Simulation summary

[PBE+SOC] hexagonal ZnCu in #194: density of states within about 0.2 eV of the Fermi level = 0.306 states/eV per atom
[LDA] cubic AuIn2 in #225: density of states within about 0.2 eV of the Fermi level = 0.333 states/eV per atom, mean Fermi velocity = 11.99 10⁵ m/s
[r2SCAN] NiH in Fm-3m: density of states within about 0.2 eV of the Fermi level = 0.379 states/eV per atom, mean Fermi velocity = 4.449 10⁵ m/s, Drude plasma energy (mean over directions) = 5.835 eV, resistivity times mean free path, ρλ (mean over directions) = 6.953 10⁻¹⁶ Ω m²
[PBEsol] tetragonal diplatinum silicide, at 6 GPa: density of states within about 0.2 eV of the Fermi level = 0.247 states/eV per atom, mean Fermi velocity = 10.42 10⁵ m/s, Drude plasma energy (mean over directions) = 7.305 eV, Drude plasma energy (in the basal plane) = 6.101 eV, Drude plasma energy (along c) = 9.254 eV, resistivity times mean free path, ρλ (mean over directions) = 10.70 10⁻¹⁶ Ω m²
[r2SCAN] rhombohedral TeS3 in #167: density of states within about 0.2 eV of the Fermi level = 0.573 states/eV per atom
[r2SCAN] hexagonal thallium (Tl) in #194: density of states within about 0.2 eV of the Fermi level = 0.412 states/eV per atom, mean Fermi velocity = 11.30 10⁵ m/s
[PBEsol] Nb4Si2CN in P-3m1: density of states within about 0.2 eV of the Fermi level = 0.404 states/eV per atom, shear modulus (Hill average) = 104.2 GPa, Young's modulus (Hill average) = 270.4 GPa, elastic constant C11 = 305.6 GPa, elastic constant C12 = 156.9 GPa, elastic constant C13 = 190.8 GPa
[r2SCAN] tetragonal ZrTi2HfN4 in #99: density of states within about 0.2 eV of the Fermi level = 0.384 states/eV per atom, shear modulus (Hill average) = 167.2 GPa, Young's modulus (Hill average) = 414.3 GPa, elastic constant C11 = 498.8 GPa, elastic constant C12 = 202.7 GPa, elastic constant C13 = 115.8 GPa
[PBE] rhombohedral RuMo in #166: density of states within about 0.2 eV of the Fermi level = 1.044 states/eV per atom, mean Fermi velocity = 5.465 10⁵ m/s
[LDA] NbWMo2 in Fm-3m: density of states within about 0.2 eV of the Fermi level = 0.483 states/eV per atom, mean Fermi velocity = 7.282 10⁵ m/s
[LDA] CaCuSe2 in P4/mmm (remark: doubtful): density of states within about 0.2 eV of the Fermi level = 0.371 states/eV per atom
[PBEsol] bct Sn in I4/mmm: density of states within about 0.2 eV of the Fermi level = 0.518 states/eV per atom, mean Fermi velocity = 15.53 10⁵ m/s, elastic constant C11 = 66.39 GPa, elastic constant C12 = 50.04 GPa, elastic constant C13 = 53.89 GPa, elastic constant C33 = 49.52 GPa
[r2SCAN] A15 Ti3Hg in #223: density of states within about 0.2 eV of the Fermi level = 0.747 states/eV per atom
[PBE] MoAlN2 in P3m1: density of states within about 0.2 eV of the Fermi level = 0.751 states/eV per atom, mean Fermi velocity = 2.315 10⁵ m/s
[WC] fluorite-type cobalt disilicide: density of states within about 0.2 eV of the Fermi level = 0.336 states/eV per atom, mean Fermi velocity = 7.604 10⁵ m/s
[r2SCAN] Lu in P63/mmc, at 4 GPa: density of states within about 0.2 eV of the Fermi level = 1.508 states/eV per atom, Drude plasma energy (mean over directions) = 4.521 eV, Drude plasma energy (in the basal plane) = 3.780 eV, Drude plasma energy (along c) = 5.722 eV, resistivity times mean free path, ρλ (mean over directions) = 9.395 10⁻¹⁶ Ω m², resistivity times mean free path, ρλ (in the basal plane) = 13.89 10⁻¹⁶ Ω m²
[rSCAN] LuAg2 in I4/mmm: density of states within about 0.2 eV of the Fermi level = 0.337 states/eV per atom, mean Fermi velocity = 6.745 10⁵ m/s
[optB88-vdW] alpha-titanium in #194, at 4.5 GPa: density of states within about 0.2 eV of the Fermi level = 1.055 states/eV per atom, Drude plasma energy (mean over directions) = 4.010 eV, Drude plasma energy (in the basal plane) = 3.962 eV, Drude plasma energy (along c) = 4.104 eV, resistivity times mean free path, ρλ (mean over directions) = 11.27 10⁻¹⁶ Ω m², resistivity times mean free path, ρλ (in the basal plane) = 12.36 10⁻¹⁶ Ω m²; vs measured: Ti (P63/mmc) at ambient pressure: plasma energy 2.52 eV (Drude fit by eye to infrared optical constants)
[PBEsol+SOC] cubic Pb2Si in #225: density of states within about 0.2 eV of the Fermi level = 0.441 states/eV per atom, mean Fermi velocity = 7.151 10⁵ m/s
[r2SCAN] tetragonal Ti2Li in #139: density of states within about 0.2 eV of the Fermi level = 0.648 states/eV per atom, mean Fermi velocity = 3.266 10⁵ m/s, Drude plasma energy (mean over directions) = 3.447 eV, Drude plasma energy (in the basal plane) = 3.278 eV, Drude plasma energy (along c) = 3.761 eV, resistivity times mean free path, ρλ (mean over directions) = 16.64 10⁻¹⁶ Ω m²
[PBEsol] cubic Li2PtAl in #216: density of states within about 0.2 eV of the Fermi level = 0.338 states/eV per atom, mean Fermi velocity = 8.659 10⁵ m/s, shear modulus (Hill average) = 41.08 GPa, Young's modulus (Hill average) = 107.2 GPa, elastic constant C11 = 118.5 GPa, elastic constant C12 = 78.41 GPa
[PBEsol] NbH2 in Fm-3m, on the lattice of VH2: density of states within about 0.2 eV of the Fermi level = 0.233 states/eV per atom, mean Fermi velocity = 7.087 10⁵ m/s, Drude plasma energy (mean over directions) = 7.373 eV, resistivity times mean free path, ρλ (mean over directions) = 6.802 10⁻¹⁶ Ω m²
[r2SCAN] rock-salt LaTe in Fm-3m, at 1.5 GPa: density of states within about 0.2 eV of the Fermi level = 0.658 states/eV per atom, mean Fermi velocity = 6.830 10⁵ m/s, Drude plasma energy (mean over directions) = 5.069 eV, resistivity times mean free path, ρλ (mean over directions) = 13.96 10⁻¹⁶ Ω m²
[LDA] L10 TiGa: density of states within about 0.2 eV of the Fermi level = 0.691 states/eV per atom, mean Fermi velocity = 4.284 10⁵ m/s
[PBE] hexagonal Ti2CGa in #194, on the lattice of Ti2CSn: density of states within about 0.2 eV of the Fermi level = 0.352 states/eV per atom
[PBEsol] orthorhombic platinum silicide in #62: density of states within about 0.2 eV of the Fermi level = 0.223 states/eV per atom, shear modulus (Hill average) = 78.05 GPa, Young's modulus (Hill average) = 206.9 GPa, Poisson's ratio (Hill average) = 0.325, longitudinal speed of sound in a polycrystal = 4.922 km/s, transverse speed of sound in a polycrystal = 2.505 km/s
[PBEsol] hexagonal ReC2 in #194: density of states within about 0.2 eV of the Fermi level = 0.397 states/eV per atom, Drude plasma energy (mean over directions) = 7.271 eV, Drude plasma energy (in the basal plane) = 7.219 eV, Drude plasma energy (along c) = 7.375 eV, resistivity times mean free path, ρλ (mean over directions) = 6.798 10⁻¹⁶ Ω m², resistivity times mean free path, ρλ (in the basal plane) = 6.924 10⁻¹⁶ Ω m²
[PBE] trigonal TaSiC2 in #156: density of states within about 0.2 eV of the Fermi level = 0.275 states/eV per atom
[PBEsol] Zr3HfN4 in Cmmm: density of states within about 0.2 eV of the Fermi level = 0.332 states/eV per atom, shear modulus (Hill average) = 160.9 GPa, Young's modulus (Hill average) = 403.4 GPa, Poisson's ratio (Hill average) = 0.253, longitudinal speed of sound in a polycrystal = 7.351 km/s, transverse speed of sound in a polycrystal = 4.225 km/s
[WC] hexagonal NbZrN2 in #187: density of states within about 0.2 eV of the Fermi level = 0.379 states/eV per atom
[PW91] hexagonal LaIn2 in #194, on the lattice of SrIn2: density of states within about 0.2 eV of the Fermi level = 0.697 states/eV per atom
[r2SCAN] L12 AuPd3 in #221: density of states within about 0.2 eV of the Fermi level = 1.110 states/eV per atom, mean Fermi velocity = 3.207 10⁵ m/s